Simulation summary

Bi3Sb [Pm] (+0.75% uniaxial strain along [001]) was studied in GGA-PBEsol, where its unit-cell edge length a equals 4.637 Å, its unit-cell edge length b equals 4.467 Å, its lattice constant c equals 6.510 Å, its mass per unit volume equals 9.236 g/cc, its mean nearest-neighbor separation equals 3.011 Å and its d_min(Sb–first shell) equals 2.988 Å.
ordered PbS0.5Se0.5 [R-3m] (-1.2% biaxial strain in the (10-10) plane) was studied in GGA-PBE, where its ΔE vs. the undeformed cell equals 2.133 meV per atom and its half-trace of the in-plane stress tensor (compression negative) equals -1.010 GPa.
Within r2SCAN meta-GGA, a sheet of ordered GaTe0.5Se0.5 (+2% uniaxial strain along a shortest lattice vector, other dimensions held) (remark: doubtful) is found to have an ionization potential of 5.9 eV.
LaInSeTe [R3m] was studied in HSE06@PBE, where its theoretical smallest direct gap equals 1.868 eV.
Within r2SCAN+D3(BJ), WZrS3Se [P3m1] is found to have a formation energy per atom of -1.2 eV atom⁻¹.
Cr2WMoN4 [P3m1] was studied in GGA-PBEsol (remark: doubtful), where its near-Fermi-level density of states (DOS, window half-width ≈ 0.4 eV) equals 0.588 states/eV per atom.
Within SevenNet-0+D3(BJ) (machine-learned potential), HfZrO4 [P-4m2] (-2% biaxial strain in the (001) plane) is found to have a cell volume per atom of 11 Å3/atom.
Within HSE06 hybrid DFT, InAlO3 [P6_3/mmc] is found to have a theoretical bandgap energy of 4.0 eV.
Within GGA-PBEsol, ordered Ta0.5Nb0.5O2 [Cmmm] is found to have a cell volume per atom of 12 Å3/atom.
Within GGA-PBE, TiMo2C3 [P-6m2] (+4.5% biaxial strain in the (0001) plane, other dimensions held) is found to have a mean nearest-neighbor separation of 2.232 Å, a d_min(Mo–first shell) of 2.202 Å and a maximum distance from Mo to its first-shell neighbors of 2.284 Å.
NbW2CN2 [P3m1] was studied in PET-OMat-S (machine-learned potential), where its bulk modulus B0 equals 340 GPa.
Within GGA-PBEsol, MgHgSeTe [Pmm2] (on the lattice of MgMnSeTe) is found to have an average electron effective mass of 0.08 m₀.
Within GGA-PBEsol, AuGaO3 [C2/c] is found to have an average electron effective mass of 0.90 m₀.
Within GGA-PBE, Si-II (remark: without LO-TO splitting) is found to have a maximum zone-center phonon frequency (no LO-TO splitting) of 319 cm⁻¹. When Si (diamond, Fd-3m) is measured, the highest zone-centre phonon is 15.56 THz, or 519 cm⁻¹ (Raman spectroscopy).
ordered Cd0.5Hg0.5Te [P3m1] (at 4 GPa) was studied in GGA-PBEsol, where its lowest ω_opt(Γ) (< 0 if imaginary) equals 12.44 cm⁻¹.
Within DFT-LDA, InGa2Al2Sb5 [Cm] is found to have a harmonic average of the effective mass of holes over crystal directions of 0.081 m₀.
Within HSE06 hybrid DFT, Sn4AsF4Cl [Cm] (at 3 GPa) (remark: doubtful: the step to a band edge, which was taken from another method's bands, may not hold here) is found to have a theoretical bandgap energy of 0.5 eV.
Within MACE-MPA-0 (machine-learned potential), ScNi5 [P6/mmm] is found to have a cell volume per atom of 13 Å3/atom. When it is measured, the volume is 12.34 Å³/atom (diffraction).
Pb2ZrSnO6 [P4/mmm] was studied in GGA-PBE, where its formation energy per atom equals -1.9 eV atom⁻¹.
Within GGA-PBEsol, CsSrCl3 [Cmcm] (+1.5% biaxial strain in the (100) plane, other dimensions held) is found to have an average electron effective mass of 0.41 m₀.
FePtNi6 [Pmm2] was studied in GGA-PBEsol, where its cell volume per atom equals 11 Å3/atom.
Within HSE06@PBE, Sn3GeSi2N8 [Pm] (+1.5% uniaxial strain along [010]) is found to have a theoretical bandgap energy of 2.3 eV.
Y2InN3 [P-3m1] was studied in r2SCAN meta-GGA, where its lowest ω_opt(Γ) (< 0 if imaginary) equals 96.42 cm⁻¹ and its orientationally averaged electronic relative permittivity εr,∞ equals 7.959.
PdNiGe2 [P2_1/m] was studied in DFT-LDA, where its formation energy per atom equals -0.4 eV atom⁻¹.
Within PW91, γ′-Fe4N [Pm-3m] (spins ferromagnetic) is found to have a magnetic moment per atom of 1.9 Bohr magnetons per atom. Experimentally, Fe4N (Pm-3m) has a saturation moment per atom of 1.78 μB (0 K, absolute saturation).
Within PBE+U, Na6MnV2F18 [P1] is found to have a formation energy per atom of -3.0 eV atom⁻¹.
LaOCl [P4/nmm] was studied in GGA-PBEsol, where its unit-cell edge length a equals 4.071 Å, its lattice constant c equals 6.839 Å, its mass per unit volume equals 5.578 g/cc and its mean nearest-neighbor separation equals 2.612 Å. Experiment gives it a = 4.12, c = 6.882 Å (298 K, X-ray powder diffraction) and a density of 5.41 g/cm³ (PbFCl type, X-ray density from lattice constants, X-ray diffraction).
Within GGA-PBE, PbCd2SSe2 [Imm2] is found to have an average electron effective mass of 0.38 m₀.
ordered W0.5Mo0.5O3 [P2_1] was studied in r2SCAN meta-GGA (remark: doubtful), where its harmonic average of the effective mass of holes over crystal directions equals 1.659 m₀.
CaSrHfZrO6 [F-43m] was studied in DFT-LDA, where its formation energy per atom equals -3.6 eV atom⁻¹.
Within PET-OMat-S (machine-learned potential), Si2GeO6 [C222] (+1.6% uniaxial strain along [100]) is found to have a cell volume per atom of 15 Å3/atom.
PtNiGeSi [Pmn21] was studied in rev-vdW-DF2 (remark: doubtful: it includes the strain energy of another functional's geometry), where its formation energy per atom equals -0.5 eV atom⁻¹.